crystal & space group & system & functional & result & experimental value \\
\hline
Hf3Ta2S2Se8 & Cm & +1% biaxial strain in the (010) plane & PBE+D3(BJ) & a-axis lattice constant 22.27 Å; b-axis length 3.559 Å; c lattice constant 8.806 Å; theoretical density 7.767 g/cm^3; mean nearest-neighbor separation 2.582 Å; minimum first-shell distance around Hf 2.509 Å & - \\
WVO4 & I-4m2 & at 5 GPa & DFT-PBEsol & a-axis lattice constant 3.848 Å; c lattice constant 8.067 Å; theoretical density 8.309 g/cm^3; mean nearest-neighbor separation 1.924 Å & - \\
Sn3Si & P-4m2 & +1.6% uniaxial strain along [110] & DFT-r2SCAN & a-axis lattice constant 4.462 Å; c lattice constant 6.286 Å; theoretical density 5.098 g/cm^3; mean nearest-neighbor separation 2.694 Å; minimum first-shell distance around Si 2.656 Å; longest Si–X distance (X = first-shell neighbor) 2.656 Å & - \\
Mg2SnSiN4 & I-4 & - & DFT-PBEsol & a-axis lattice constant 4.711 Å; c lattice constant 8.798 Å; theoretical density 4.277 g/cm^3; mean nearest-neighbor separation 1.885 Å; minimum first-shell distance around Sn 2.063 Å; longest Sn–X distance (X = first-shell neighbor) 2.063 Å & - \\
TlSe-type InGaSe2 & I4/mcm & -0.75% biaxial strain in the (110) plane & DFT-r2SCAN & a-axis lattice constant 8.114 Å; c lattice constant 6.284 Å; theoretical density 5.499 g/cm^3; mean nearest-neighbor separation 2.608 Å; minimum first-shell distance around Ga 2.429 Å; longest Ga–X distance (X = first-shell neighbor) 2.431 Å & unstrained InGaSe2 (I4/mcm): a = 8.051, c = 6.317 Å (X-ray diffraction) \\
RbKCl2 & P4/mmm & -2.4% uniaxial strain along [001] & DFT-PBE & a-axis lattice constant 3.928 Å; c lattice constant 15.32 Å; theoretical density 2.747 g/cm^3; mean nearest-neighbor separation 3.363 Å; minimum first-shell distance around K 3.339 Å; longest K–X distance (X = first-shell neighbor) 3.347 Å & unstrained K0.5Rb0.5Cl (alloy, rock salt, Fm-3m): density = 2.434 g/cm³ (300 K, X-ray density) \\
LuFe4B & P6/mmm & - & DFT-PBE & a-axis lattice constant 5.005 Å; c lattice constant 7.006 Å & a = 5.007 Å (CeCo4B type, 298 K) \\
SnGe3SSe3 & Pm & - & rev-vdW-DF2 & a-axis lattice constant 4.426 Å; b-axis length 3.904 Å; c lattice constant 11.05 Å; theoretical density 5.268 g/cm^3; mean nearest-neighbor separation 2.561 Å; lattice angle β of the conventional cell 90.04 ° & - \\